First-principles data

DFT (PBEsol) gives MgCdTe2 (P-4m2) a volume of 33.8 Å3/atom.

r2SCAN meta-GGA predicts that Ru2CuAl (Fm-3m) has a volume of 13.0 Å3/atom.

PET-OMat-S (machine-learned potential) predicts that Y2C (R-3m) (-1.5% uniaxial strain along [0001]) has a volume of 22.7 Å3/atom. Experimentally, unstrained Y2C (R-3m) has a volume of 22.71 Å³/atom (diffraction).

PET-OMAD-S (machine-learned potential) predicts that IrCu (Pmmn) has a volume of 13.0 Å3/atom.

DFT (PBE) gives rutile-type ZnF2 (at 8 GPa) a volume of 11.4 Å3/atom. As measured, ZnF2 (P42/mnm) at ambient pressure has a volume of 11.56 Å³/atom (diffraction).

DFT (PBEsol) predicts that InAlP2 (P3m1) (-1.5% biaxial strain in the (0001) plane) has a volume of 22.3 Å3/atom.

PET-OMAD-S+D3(BJ) (machine-learned potential) gives brucite-type H2CdO2 (-1% biaxial strain in the (0001) plane) a volume of 9.3 Å3/atom. When unstrained H2CdO2 (Cm) is measured, the volume is 9.85 Å³/atom (diffraction).

DFT (PBE) predicts that t-ZrO2 has a volume of 11.4 Å3/atom. As measured, ZrO2 (P42/nmc) has a volume of 11.13 Å³/atom (diffraction).

PET-OMat-S (machine-learned potential) gives NiCu3 (P4/mmm) a volume of 11.5 Å3/atom.

DFT (PBE) predicts that layered LiRhO2 has a volume of 9.7 Å3/atom.

rigid-ion Morse (force field) predicts that K2NiF4-type Sr2TiO4 (at 2 GPa) has a volume of 13.6 Å3/atom. In the lab, Sr2TiO4 (I4/mmm) at ambient pressure shows a volume of 13.58 Å³/atom (diffraction).

DFT (PBEsol) predicts that Na3As-type Na3Sb (+1% biaxial strain in the (0001) plane) has a volume of 29.2 Å3/atom. As measured, unstrained Na3Sb (P63/mmc) has a volume of 29.48 Å³/atom (diffraction).

PET-MAD-S 1.6 (machine-learned potential) predicts that cubic AlP has a volume of 20.5 Å3/atom.

DFT (PBEsol) predicts that AgPb3 (Pm-3m) has a volume of 26.5 Å3/atom.

SCAN gives NiAs-type MgSe a volume of 20.4 Å3/atom.

r2SCAN meta-GGA gives HfSiO4 (I41/amd) a volume of 10.7 Å3/atom. Measurements on it find a volume of 10.73 Å³/atom (diffraction).

PET-OMat-S (machine-learned potential) gives GaBP2 (P3m1) (+1.2% biaxial strain in the (0001) plane) a volume of 16.3 Å3/atom.

DFT (PBE) predicts that ZrTiC (R3m) has a volume of 15.3 Å3/atom.

PET-OMAD-S (machine-learned potential) predicts that TiSi3Ru4 (Im-3m) has a volume of 12.6 Å3/atom.

DFT (PBEsol) predicts that RuAl (P-6m2) has a volume of 13.7 Å3/atom. Measurements on RuAl (Pm-3m) find a volume of 13.39 Å³/atom (diffraction).

DFT-LDA predicts that 3C-SiC (F-43m) (+2.4% uniaxial strain along [110]) has a volume of 10.4 Å3/atom. In experiments on unstrained SiC (F-43m), the volume is 10.35 Å³/atom (diffraction).

PET-OMAD-S (machine-learned potential) gives Pb2CdS3 (P-3m1) a volume of 23.6 Å3/atom.

r2SCAN meta-GGA gives TiTaWAl5 (P4/mmm) a volume of 15.7 Å3/atom.

DFT (PBE) predicts that tetra-auricupride (AuCu) has a volume of 14.9 Å3/atom. As measured, it has a volume of 14.39 Å³/atom (diffraction).

PET-MAD-S 1.6 (machine-learned potential) predicts that cubic KZnF3 (at 6 GPa) has a volume of 12.4 Å3/atom. Experiment gives KZnF3 (Pm-3m) at ambient pressure a volume of 13.29 Å³/atom (diffraction).

r2SCAN meta-GGA predicts that NiAl2 (P-3m1) has a volume of 13.5 Å3/atom.

rSCAN predicts that cubic ZnSe (-0.8% biaxial strain in the (001) plane) has a volume of 22.4 Å3/atom. In the lab, unstrained ZnSe (F-43m) shows a volume of 22.55 Å³/atom (diffraction).

DFT (PBEsol) gives TiMo5Pt2 (P-4m2) a volume of 15.3 Å3/atom.

DFT (PBE) predicts that NaLi3H4 (Pm-3m) has a volume of 9.8 Å3/atom.

DFT (PBEsol) gives B2 AuY (Pm-3m) a volume of 22.4 Å3/atom. Experiment gives it a volume of 22.54 Å³/atom (diffraction).

CHGNet 0.3.0 (machine-learned potential) predicts that CaC2-type SrC2 has a volume of 19.3 Å3/atom. Experiment gives SrC2 (I4/mmm) a volume of 19.09 Å³/atom (diffraction).

DFT-LDA predicts that Ti2CO (R-3m) has a volume of 9.5 Å3/atom.